Within PBEsol, V4AuCuC2 in P-6m2 is found to have an electronic density of states near the Fermi level (within about 0.2 eV) of 0.670 states/eV per atom, a Voigt–Reuss–Hill shear modulus of 87.81 GPa, an isotropic Young's modulus in the Voigt–Reuss–Hill (VRH) scheme of 230.1 GPa, a C11 of 350.9 GPa, a C12 of 135.5 GPa and a C13 of 135.3 GPa.
Within MACE-MPA-0 (machine-learned potential), BiAlO3 in Cm is found to have a formation energy per atom of -2.3 eV per atom.
Al5P3As2 in Imm2 (at 2 GPa) was studied in r2SCAN, where its distance from arsenic to the furthest atom in its first coordination sphere equals 2.433 Å and its relative volume variation equals -2.220 %.
Within r2SCAN, ordered Al2Sn0.5Si0.5Te in I-4 is found to have a volume of 28 Å³ per atom.
Ti2Cu3Ga in P4/mmm was studied in r2SCAN, where its net spin moment equals 0.3 μB/atom.
CsH2N in P1 was studied in PBEsol, where its volume equals 18 Å³ per atom.
Mg3Zn4O7 in R3m was studied in MACE-MPA-0 (machine-learned potential), where its Voigt–Reuss–Hill shear modulus equals 44.96 GPa, its isotropic Young's modulus in the Voigt–Reuss–Hill (VRH) scheme equals 120.3 GPa, its C11 equals 203.1 GPa, its C12 equals 92.92 GPa, its C13 equals 76.42 GPa and its C33 equals 215.8 GPa.
Zn2SSe in I-42d (+1% biaxial strain in the (110) plane, other dimensions held) was studied in PBEsol, where its lowest Γ-point phonon frequency excluding acoustic modes (imaginary reported as negative) equals 77.33 cm^-1.
Al2Se2Te in Immm was studied in HSE06, where its calculated band gap E_g equals 0.4 eV.
InHS in P-1 was studied in r²SCAN+D3(BJ), where its volume equals 22 Å³ per atom.
Within GFN1-xTB (tight binding), zinc-blende GaN in F-43m (under uniaxial strain of +3% in the [111] direction) is found to have a volume of 13 Å³ per atom. When unstrained GaN (P63mc) is measured, the volume is 11.52 Å³/atom (diffraction).
Hf4AgZn in P4/mmm was studied in PBEsol, where its formation energy per atom equals -0.2 eV per atom.